Computed values

AuFRb₂ (space group R3̄m, rhombohedral)
functional: PBEsol
wavenumber of the lowest-lying optical phonon at the Brillouin zone centre (negative if imaginary): 56.01 cm^-1
direction-averaged optical dielectric constant: 3.612
direction-averaged n(0): 1.900
refractive index difference n_e − n_o: -0.245

RhAl3 (space group P63/mmc)
functional: r2SCAN
cell volume per atom: 15.2 A^3/atom

Ti3Ta2NbMn3Ru3 (space group Cmm2)
functional: r2SCAN
unit cell dimension a: 4.328 Å
lattice constant b: 12.98 Å
lattice constant c: 6.123 Å
D_calc: 10.29 g/cm³
average distance from each atom to its closest neighbor: 2.626 Å

IrMo₃ (space group Pm3̄n, cubic)
functional: PET-OMAD-S (machine-learned potential)
remark: without LO-TO splitting
highest phonon wavenumber at q = 0 (without LO–TO splitting): 264 cm^-1

Mg₄NiRh (space group I422, tetragonal)
functional: PBEsol
remark: doubtful
N(E) within ~0.2 eV of E_F: 0.471 states/eV per atom

SrAg5 (space group F-43m)
functional: LDA
cell volume per atom: 19.3 A^3/atom
lab value: SrAg5 (P6/mmm): volume = 21.29 Å³/atom (diffraction)

CuTa₃Zn₂ (space group P4/mmm, tetragonal)
functional: PBEsol
stiffness matrix element C33: 242.8 GPa
stiffness matrix element C44: 127.2 GPa
Poisson's ratio (Voigt–Reuss–Hill average): 0.317
longitudinal sound velocity v_l (polycrystalline): 4.580 km s⁻¹
polycrystalline transverse sound velocity: 2.370 km s⁻¹
θ_D from the mean sound velocity: 319.2 K

Li₂P₂RbSc (space group P3̄m1, trigonal)
functional: AM05
cell volume per atom: 20.6 A^3/atom

Al₃AsInP₂Sb (space group P1, triclinic)
functional: PBEsol+D3
remark: doubtful: it includes the strain energy of another functional's geometry
heat of formation: -0.33 eV atom⁻¹

Au2AgZn (space group P4/mmm), at 12 GPa
functional: HSE06
cell volume per atom: 15.4 A^3/atom

2H-SeZn, under biaxial strain of +1% in the (112̄0) plane
functional: PET-OMat-S (machine-learned potential)
strain energy: 1.494 meV per atom
average of the two in-plane principal stresses (tension taken as positive): 1.037 GPa

ordered InSb₀.₇₅P₀.₂₅ (space group Cm, monoclinic), lattice parameters set to In₄As₃P values
functional: HSE06
calculated band gap: 0.78 eV

Pb₂S₃Sn (space group Immm, orthorhombic), under biaxial strain of +1% in the (010) plane
functional: HSE06
unit cell dimension a: 4.226 Å
lattice constant b: 5.907 Å
lattice constant c: 12.69 Å
D_calc: 6.601 g/cm³
average distance from each atom to its closest neighbor: 2.950 Å
distance from lead to the closest atom in its first coordination shell: 2.954 Å

Ba₃OSi (space group Imma, orthorhombic), external pressure of 3 GPa
functional: r2SCAN
cell volume per atom: 29.0 A^3/atom

BaZnGa2Al (space group I-4m2)
functional: PET-MAD-S 1.6 (machine-learned potential)
heat of formation: -0.43 eV atom⁻¹

ordered Sn₀.₁Ge₀.₃Si₀.₆ (space group I4̄m2, tetragonal), under uniaxial strain of -1% in the [110] direction
functional: HSE06
calculated minimum direct energy gap: 0.835 eV
strain energy: 0.785 meV per atom
uniaxial stress (+ tensile, − compressive): -1.127 GPa

NaAlSe2S (space group Cm)
functional: PBEsol
remark: doubtful: it relaxed to a cell whose proportions differ from the given one's by over 8%
wavenumber of the lowest-lying optical phonon at the Brillouin zone centre (negative if imaginary): -145.6 cm^-1

CuRh (space group Pm3̄m, cubic)
functional: PBEsol
N(E) within ~0.2 eV of E_F: 1.415 states/eV per atom
average v_F: 3.145 10⁵ m/s
electron spin polarization in an energy window around E_F: -15.91 %
Voigt–Reuss–Hill shear modulus: 50.76 GPa
E_VRH: 141.4 GPa
stiffness matrix element C11: 226.6 GPa

Ti2ZnSn (space group C2/m)
functional: r2SCAN
cell volume per atom: 17.0 A^3/atom

GeK₄P₄Si (space group I222, orthorhombic), under uniaxial strain of +1% in the [001] direction
functional: r2SCAN
first-shell Ge bond distance (max.): 2.348 Å
mean strain normal to the load axis: -0.210 %

AlI₆Rh (space group C2, monoclinic)
functional: rVV10
remark: without LO-TO splitting
highest phonon wavenumber at q = 0 (without LO–TO splitting): 237 cm^-1

ordered Pd₄Te₀.₅S₀.₅ (space group P4̄, tetragonal), biaxially strained by -2.4% in the (001) plane, cell otherwise fixed
functional: r2SCAN
remark: without LO-TO splitting
highest phonon wavenumber at q = 0 (without LO–TO splitting): 300 cm^-1

ZnSiAs2 (space group R3m), at 3 GPa
functional: PBEsol
calculated band gap: 0.00 eV
lab value: ZnSiAs2 (chalcopyrite, I-42d) at ambient pressure: band gap = 1.7 eV (300 K, direct)

rock-salt CaO, under biaxial strain of +2% in the (110) plane
functional: PBEsol
remark: without LO-TO splitting
highest phonon wavenumber at q = 0 (without LO–TO splitting): 268 cm^-1
lab value: unstrained CaO (Fm-3m): highest zone-centre phonon = 311 cm⁻¹

ordered Rb₂S₀.₅Se₀.₅ (space group P4/mmm, tetragonal)
functional: vdW-DF-cx
CBM effective mass: 0.32 mₑ

MgBi2O6 (space group P42/mnm), +2% uniaxial strain along [001]
functional: r2SCAN
remark: without LO-TO splitting
highest phonon wavenumber at q = 0 (without LO–TO splitting): 665 cm^-1

CaHf₂O₆Sr (space group Imm2, orthorhombic)
functional: LDA
remark: doubtful: it includes the strain energy of another functional's geometry
heat of formation: -3.80 eV atom⁻¹

Ir₂Ni₂V (space group C2/m, monoclinic)
functional: vdW-DF3-opt1
remark: doubtful: the average over energy may be far from the value at the Fermi level itself, and can even change the other way
N(E) within ~0.2 eV of E_F: 1.306 states/eV per atom

B₂OPbS₅Zr (space group P1, triclinic)
functional: PBEsol
remark: doubtful
m_h* (harmonic average over directions): 0.870 mₑ

AsGa₅InP₅ (space group P3m1, trigonal)
functional: r2SCAN
remark: without LO-TO splitting
highest phonon wavenumber at q = 0 (without LO–TO splitting): 387 cm^-1

CdMgPbSe₄Zn (space group I4̄, tetragonal)
functional: vdW-DF2
cell volume per atom: 31.7 A^3/atom

AgYZn₄ (space group P6/mmm, hexagonal)
functional: HSE06
remark: without LO-TO splitting
highest phonon wavenumber at q = 0 (without LO–TO splitting): 193 cm^-1